Calculated properties

| compound | space group | case | method | remark | result | expt. |
|---|---|---|---|---|---|---|
| monoclinic CsSnCl3 | P21/c | - | r2SCAN | - | theoretical min. direct gap 2.833 eV | optical gap 3.33 eV (at room temperature, by UV-visible absorption spectroscopy, on a powder) |
| In3N2P | #1 | S-for-N substitution (site 2 of 4), on 1 of 16 sublattice sites | LDA | doubtful: it includes the strain energy of another functional's geometry | ΔE_sub -0.74 eV | - |
| ScNi2Ge3 (scandium nickel germanide) | #69 | - | r2SCAN | - | length of lattice vector a 5.572 Å; lattice parameter b 5.573 Å; c lattice constant 23.91 Å | - |
| RbMnO6I | #149 | neutral O vacancy defect, calculated in a cell of 27 atoms | PBEsol+U | - | total magnetization of the cell 9 μ_B; largest atomic spin magnetic moment 3.006 μ_B | - |
| Ti4IrCu | - | (110) film, about 8 Å thick | HISS | - | D(E) averaged from about 0.2 eV below to about 0.2 eV above EF 0.503 states/eV per atom | - |
| β-digallium triselenide | - | Sc-for-Ga substitution (site 2 of 2), on 1 of 20 sublattice sites | r2SCAN+D3(BJ) | - | ΔE_sub -2.03 eV | - |
| TiW2CrN2 | P4mm | (110) surface, 8.4 Å film | r2SCAN | - | surface energy γ 2.19 J m-2 | - |
| NiAuAgIn2 intermetallic | #156 | neutral Ag self-interstitial, calculated in a cell of 30 atoms | HSE12 | - | D(E) averaged from about 0.4 eV below to about 0.4 eV above EF 0.363 states/eV per atom | - |